DFT results

GGA-PBEsol predicts that Cr4Ru intermetallic in I4/m (-1% (100) biaxial strain) has an electronic density of states near the Fermi level (within about 0.2 eV) of 1.133 states/eV per atom, a ΔE vs. the undeformed cell of 3.433 meV/atom and an average in-plane normal stress (+ tensile, − compressive) of -4.762 GPa. When unstrained ZrSe3 (P21/m) is measured, the volume is 23.89 Å³/atom (diffraction). LDA gives ZrSe3 in P21/m (+3% biaxial strain in the (001) plane) a volume of 23.2 Å^3/atom. PET-OMat-S (machine-learned potential) gives Mg4CdSe2Te3 in R3m a volume of 31.9 Å^3/atom. vdW-DF-C09 predicts that C3H3BrO2 in Cmc21 (at 1 GPa) (remark: doubtful) has a CBM effective mass of 4.24 m₀. TM predicts that the aluminum titanium oxide Al2Ti2O7 in C2/c (at 12 GPa) has a CBM effective mass of 1.84 m₀. In the lab, unstrained Fe3Se4 (monoclinic Cr3S4 type, C2/m) shows an ordered moment of 2.27 μB (powder, for Fe, 4.2 K, neutron diffraction). SCAN+rVV10 predicts that triiron tetraselenide (Fe3Se4) in P63/m (constrained to the Ti3Se4 lattice) has an electronic density of states near the Fermi level (within about 0.4 eV) of 0.765 states/eV per atom, a spin polarisation of the electronic states near the Fermi level of -6.20 % and a max. atomic spin moment m_s of 2.781 μB. PET-OMat-S (machine-learned potential) gives FeCo4Cu3 in Pmmm (+3% biaxial strain in the (100) plane) a ΔE vs. the undeformed cell of 7.905 meV/atom and an average in-plane normal stress (+ tensile, − compressive) of 3.176 GPa. GGA-PBEsol predicts that the strontium manganese rhenium oxide Sr2MnReO6 in Fm-3m (remark: doubtful) has a volume of 11.8 Å^3/atom. GGA-PBEsol gives the scandium aluminum antimonide Sc2AlSb in Cmcm a θ_D from elastic constants of 312.7 K. In experiments on WSi2 (hexagonal, P6222), the band gap is 0.4 eV (film, resistivity vs temperature). HSE gives C40 tungsten silicide (uniaxial strain ∥ [0001]: +2%, transverse dimensions constant) a computed electronic band gap of 0.55 eV. r²SCAN predicts that the vanadium nickel silicide VNi2Si3 in I-42d has a total magnetic moment per atom of 0.17 μB/atom. GGA-PBEsol predicts that the manganese cobalt germanide Mn5Co6Ge in Immm ([001] axis strained uniaxially by +1%) has a volume of 11.2 Å^3/atom. PET-OMat-S (machine-learned potential) predicts that AuAgSn4 in C2/m has a θ_D from elastic constants of 129.6 K. GGA-PBEsol gives Ag3AsSe3 in R3c (-0.75% biaxial strain in the (0001) plane) a harmonic average of the effective mass of holes over crystal directions of 0.344 m₀, a ΔE vs. the undeformed cell of 0.354 meV/atom and an average in-plane normal stress (+ tensile, − compressive) of -0.307 GPa. GGA-PBEsol gives CoAu5 in P4/mmm (+1.5% biaxial strain in the (001) plane, other dimensions held) an average nearest-neighbor distance ⟨d_NN⟩ of 2.777 angstrom, a minimum distance from Au to its nearest neighbors of 2.672 angstrom and a maximum distance from Au to its first-shell neighbors of 2.938 angstrom. As measured, unstrained PdCu3 (Pm-3m) has a volume of 12.56 Å³/atom (diffraction). GGA-PBEsol predicts that L12 PdCu3 ([111] axis strained uniaxially by -1%) has a volume of 12.2 Å^3/atom.